Computed values

r2SCAN+U gives CsNp3O9 [P-1] a cell volume per atom of 17.8 Å³/atom.
r²SCAN predicts that BRh6Ta2 [Fm-3m] has a shortest Rh–B bond length of 2.03 Å and a shortest Ta–Rh bond length of 2.79 Å.
r²SCAN gives GaLa4Ni [P2_1/m] an average QTAIM atomic volume of La of 29.2 Å^3, an average QTAIM atomic volume of Ni of 26.6 Å^3 and an average QTAIM atomic volume of Ga of 36.5 Å^3.
r2SCAN+U+rVV10 gives NH4Ti(C2O4)2·2H2O [P6_422] a cell volume per atom of 10.3 Å³/atom. Experimentally, it has a volume of 10.47 Å³/atom (298 K, diffraction).
r2SCAN+U+rVV10 gives low-temperature CrI3 a net magnetic moment μ of 0.75 Bohr magnetons per atom. Experiment gives it a saturation moment per atom of 0.775 μB (BiI3 type).
r2SCAN+rVV10 predicts that NbTeSe [P3m1] has an ε2 at 0.5 eV excluding the intraband (Drude) term of 27, an ε2 at 0.75 eV excluding the intraband (Drude) term of 24, an ε2 at 1 eV excluding the intraband (Drude) term of 20, an ε2 at 1.25 eV excluding the intraband (Drude) term of 14, an ε2 at 1.5 eV excluding the intraband (Drude) term of 9.7 and an ε2 at 2 eV excluding the intraband (Drude) term of 6.8.
r²SCAN gives YMn5Al7 [Cm] an elastic modulus c46 of -3.3 GPa.
r²SCAN gives Sr2Pt4GaAs3 [P-4m2] a magnitude of e²qQ/h at the Ga site of 18.4 MHz and a highest Ga NQR frequency of 9.21 MHz.
r²SCAN predicts that Ba3BiSc2O9 [P-3m1] has a cell volume per atom of 14.7 Å³/atom.
r²SCAN predicts that FeHf2Pd9 [P4/mmm] has a modulus of the Fe atomic spin moment with SO coupling of 3.66 Bohr magnetons.
r²SCAN predicts that Sc2MgZn2 [P4/mbm] has an ε2 at 3 eV excluding the intraband (Drude) term of 6.1 and an ε2 at 5 eV excluding the intraband (Drude) term of 10.
r²SCAN gives HfRhCuZn [I-4m2] a computed Eg (with SOC) of 0.00 eV.